DFT results

## SnGe₂SeTe₂ (space group Cm, no. 8), V_Te (q = 0) (site 2 of 2), 24-atom cell, from the pure elements
LDA+SOC results
remark: doubtful: it includes the strain energy of another functional's geometry
E_f: 2.4 eV

## intermetallic NiCuAl₂ (space group P4/mmm, no. 123)
PET-MAD-S 1.6 (machine-learned potential) results
V/N: 12 Å3/atom

## SnTiSrBaO₆ (space group Pmmm, no. 47)
GGA-PBEsol results
remark: doubtful: the cell and its end members may not have kept one structure
energy of mixing ΔE_mix (reference states: Ba₂TiSnO₆ and Sr₂TiSnO₆, both in space group P4/mmm): 2.419 meV per atom

## ordered Si₀.₁₂₅Ge₀.₈₇₅ (space group Amm2, no. 38), As_Ge (site 2 of 5), 1 in 28
GGA-PBE results
a: 4.084 Å
b lattice parameter: 8.106 Å
length of lattice vector c: 11.44 Å
⟨d⟩ from the doped site to its 4 NNs: 2.548 Å
per-atom volume change ΔV/V_0: 0.729 %

## ordered Hf₀.₄Ti₀.₆N (space group Immm, no. 71), Se_N (next to 6 Ti), 20% Se
GGA-PBEsol results
DOS within ~0.4 eV of E_F: 0.523 states/eV per atom

## InGaS2 (space group P63mc), sheet, 1 layer
r²SCAN+D3(BJ) results
remark: doubtful: it includes the strain energy of another functional's geometry
enthalpy of formation: -0.7 eV/atom

## L10 GaMn (space group P4/mmm, no. 123), (110) surface plane, 11.5 Å film
GGA-PBE results
DOS within ~0.2 eV of E_F: 0.658 states/eV per atom
maximum site-projected spin moment: 3.141 μ_B

## CuBaSbF (space group P4/nmm, no. 129), (100) surface plane, 6.8 Å film
GGA-PBE results
E_surf: 0.5 J/m²

## β-trisilicon tetranitride, (0001) surface plane, 4.4 Å film
GGA-PBE results
⟨d_NN⟩: 1.675 Å
vertical distance between the film's topmost and bottommost nuclei: 3.605 Å
closest atom–atom distance: 1.617 Å

## ordered Ge₂.₅Si₀.₅C (space group R3m, no. 160), B_Si, 1 in 4
GGA-PBEsol results
a: 3.546 Å
length of lattice vector c: 35.74 Å
⟨d⟩ from the doped site to its 4 NNs: 2.048 Å
per-atom volume change ΔV/V_0: -3.114 %

## Te (space group Pm-3m)
PBE+D3(BJ) results
Poisson's ratio (Voigt–Reuss–Hill average): 0.416
aggregate compressional wave velocity V_P: 3.239 km/s
shear sound speed (polycrystalline): 1.228 km/s
θ_D^el: 131.9 K
lab value: Te (P3121): longitudinal speed of sound 2.61 km/s, Debye temperature 153 K (low-temperature value); Te (P3221): transverse speed of sound 1.41 km/s (polycrystal, 98% dense, ultrasonic pulse-echo); Te (hexagonal, P3121): Poisson's ratio 0.33

## cubic double perovskite barium magnesium tungstate
r²SCAN results
calculated largest eigenvalue gap in the neighborhood of the Fermi level: 3.300 eV
calculated ε(lowest unoccupied) − ε(highest occupied): 3.300 eV

## WMo₂Se₃Te₃, isolated sheet
r²SCAN results
remark: doubtful
IP: 5.7 eV

## CSi₇ (space group P3m1, no. 156), (11-20) surface plane, 5.4 Å film
PET-MAD-S 1.6 (machine-learned potential) results
E_surf: 1.1 J/m²

## HfTiNbN3 (space group Imm2), (010) surface, 8.7 Å film
GGA-PBEsol results
DOS within ~0.2 eV of E_F: 0.434 states/eV per atom

## intermetallic Li₅Al₄ (space group P-3m1, no. 164), (10-10) surface plane, 15.4 Å film
PBE+D3(BJ) results
remark: doubtful: it includes the strain energy of another functional's geometry
E_surf: 1.2 J/m²

## Cr2NCl (space group P3m1), (11-20) surface, 4.7 Å film
PET-OMat-S (machine-learned potential) results
E_surf: 0.6 J/m²

## Y₂Te₂Se, Br_Te in a sheet, 1 in 14
GGA-PBEsol results
remark: doubtful
WF: 5.1 eV

## titanium tantalum vanadium oxide (Ti₂TaVO₈) (space group P1, no. 1)
SevenNet-0 (machine-learned potential) results
shear sound speed (polycrystalline): 3.685 km/s
θ_D^el: 549.1 K

## strontium hafnium tin oxide (Sr₂HfSnO₆) (space group C2/m, no. 12)
r²SCAN results
a: 9.942 Å
b lattice parameter: 5.755 Å
length of lattice vector c: 5.780 Å
angle β between the conventional lattice vectors a and c: 125.5 degrees

## gallium monoselenide, V_Se (q = 0) in a sheet, 36-atom cell
r²SCAN results
CBM depth below vacuum: 4.6 eV

## orthorhombic Ni₃Ta, (100) surface plane, 8.5 Å film
optB88-vdW results
WF: 5.0 eV

## SnTiZrHfS₈, isolated sheet
vdW-DF-C09 results
CBM effective mass: 0.38 m₀

## WTaS₃Te (space group P3m1, no. 156)
SCAN results
remark: doubtful: it includes the strain energy of another functional's geometry
enthalpy of formation: -0.8 eV/atom

## ordered Cd₀.₅Zn₀.₅O (space group R3m, no. 160), (11-20) surface plane, 6.9 Å film
PBE+D3(BJ) results
CBM depth below vacuum: 4.8 eV

## Al₂NP (space group P3m1, no. 156), S_P, 1 in 9
GGA-PBE results
calculated ε(lowest unoccupied) − ε(highest occupied): 0.000 eV

## SrCu2O3 (space group Cmmm), neutral O vacancy (6-fold site), 36-atom cell, from the pure elements
SevenNet-l3i5 (machine-learned potential) results
E_f: 2.7 eV

## ordered Si₂.₅Ge₁.₅C (space group R3m, no. 160), V_C (q = 0) (site 2 of 2), 30-atom cell, from the pure elements
GGA-PBEsol results
remark: doubtful
E_f: -1.2 eV

## CuPt-ordered GaAs₀.₅Sb₀.₅ (space group R3m, no. 160), (11-20) surface plane, 10.6 Å film
WC results
IP: 4.6 eV

## Mo₃Te₂Se₄, isolated sheet
r²SCAN results
remark: doubtful: it includes the strain energy of another functional's geometry
alloy formation energy referenced to the corresponding MoTe₂ and MoSe₂ sheets: 7.822 meV per atom

## ordered Hf₀.₅Zr₀.₅O₂ (space group Pmmn, no. 59), (100) surface plane, 3.6 Å film
PBE0@PBE results
CBM depth below vacuum: 1.4 eV

## gallium aluminum antimonide (GaAl₅Sb₆) (space group Cm, no. 8), V_Sb (q = 0) (site 2 of 6), 36-atom cell, from the pure elements
MACE-MPA-0 (machine-learned potential) results
E_f: 3.0 eV